Simulation summary

Sn3C2 (I-4m2) by OFR2 (remark: doubtful) => electronic DOS in a window of about ±0.2 eV centered on the Fermi energy 0.355 states/eV per atom
MnRhAs (P-62m, no. 189), ↑↑ spin arrangement by LDA => electronic DOS in a window of about ±0.2 eV centered on the Fermi energy 0.506 states/eV per atom, spin polarisation of the electronic states near the Fermi level -67.86 %, largest on-site spin moment 3.166 μB; vs experiment: MnRhAs (P-62m): ordered moment 3.55 μB (for Mn, roughly, at 6 K, by neutron diffraction)
PtNi$_2$In$_4$ (R-3m, no. 166) by PBEsol => electronic DOS in a window of about ±0.2 eV centered on the Fermi energy 0.554 states/eV per atom
Ga$_2$Mg$_5$Bi (I4/mmm, no. 139), +1.6% isotropic strain within the (001) plane by LDA => electronic DOS in a window of about ±0.2 eV centered on the Fermi energy 0.409 states/eV per atom
Mn$_2$P (I4/mcm, no. 140) by WC => electronic DOS in a window of about ±0.2 eV centered on the Fermi energy 1.158 states/eV per atom
RuNi3Al4 (P4/mmm) by PBEsol => electronic DOS in a window of about ±0.2 eV centered on the Fermi energy 0.357 states/eV per atom, Hill shear modulus 97.18 GPa, isotropic Young's modulus in the Voigt–Reuss–Hill (VRH) scheme 248.1 GPa, second-order elastic constant C$_{11}$ 273.4 GPa, second-order elastic constant C$_{12}$ 134.7 GPa, second-order elastic constant C$_{13}$ 145.8 GPa
Fe$_3$Zn (Fm-3m, no. 225) by r2SCAN => electronic DOS in a window of about ±0.2 eV centered on the Fermi energy 0.471 states/eV per atom, average Fermi velocity 4.461 10⁵ m/s, spin polarisation of the electronic states near the Fermi level -34.40 %, largest on-site spin moment 2.839 μB
CaV$_2$In$_4$ (I4/mmm, no. 139), fixed CaTi$_2$In$_4$ cell by r²SCAN+rVV10 => electronic DOS in a window of about ±0.2 eV centered on the Fermi energy 0.651 states/eV per atom, spin polarisation of the electronic states near the Fermi level -1.47 %, largest on-site spin moment 2.355 μB